Computed values

We ran LAK on SnGeSe4 [Cmmm] and found that its density of states within about 0.2 eV of the Fermi level is 0.200 states/eV per atom. We ran r²SCAN on rhombohedral V₃LiRb₂F₁₂ [R3̄m] and found that its largest spin moment on one atom is 1.870 μB. When orthorhombic TiZrSr₂O₆ [Amm2] is calculated with LDA+U (remark: doubtful), the hole mass (harmonic mean over directions) is 1.394 m_e. When rock-salt zinc monosulfide [Fm3̄m] is calculated with GGA-PBEsol, the density of states within about 0.2 eV of the Fermi level is 0.245 states/eV per atom, the mean Fermi velocity is 3.658 10⁵ m/s and the energy relative to the R3m (form 1) structure is 269.4 meV/atom. We ran DFT-LDA on cubic Hf₃Ge [Pm3̄n] and found that its calculated band gap is 0.00 eV. In the lab, Hf3Ge (P42/n) shows a band gap of 0 eV (metallic, no gap). We ran GGA-PBEsol on a two-dimensional crystal of WNbS₄ (same cell size and shape as NbWSe₄) and found that its density of states within about 0.2 eV of the Fermi level is 0.395 states/eV per atom. We ran r²SCAN on Ge2Y2Te5 [P-3m1] and found that its calculated band gap is 1.02 eV. We ran rev-vdW-DF2 on orthorhombic tungsten dioxydifluoride [Pmc2₁] ((100) biaxial strain, ε = -2%) and found that its lattice constant a is 6.556 Å, its lattice constant b is 3.809 Å, its lattice constant c is 7.549 Å, its density is 4.472 g/cm³, its mean distance to the nearest neighbour is 1.823 Å and its shortest distance from W to its first shell of neighbours is 1.782 Å. When trigonal Ge₃Si [P3m1] ([0001]–[112̄0] shear strain: +4.5%) is calculated with GGA-PBEsol, the lowest optical phonon at the zone centre (negative if imaginary) is 57.39 cm⁻¹. We ran GGA-PBEsol on tetragonal Ag₂BaGeS₄ [I4̄2m] ((001) biaxial strain, ε = +3%) and found that its energy relative to the unstrained cell is 11.86 meV/atom and its mean in-plane stress, positive in tension is 2.844 GPa. When hcp aluminium is calculated with EAM (force field), the volume is 17.0 Å³/atom. When Al (Fm-3m) is measured, the volume is 16.60 Å³/atom (diffraction). When L10 PdCo is calculated with GGA-PBE, the calculated band gap is 0.00 eV. In experiments on Pd0.5Co0.5 (alloy), the band gap is 0 eV (metallic, no gap).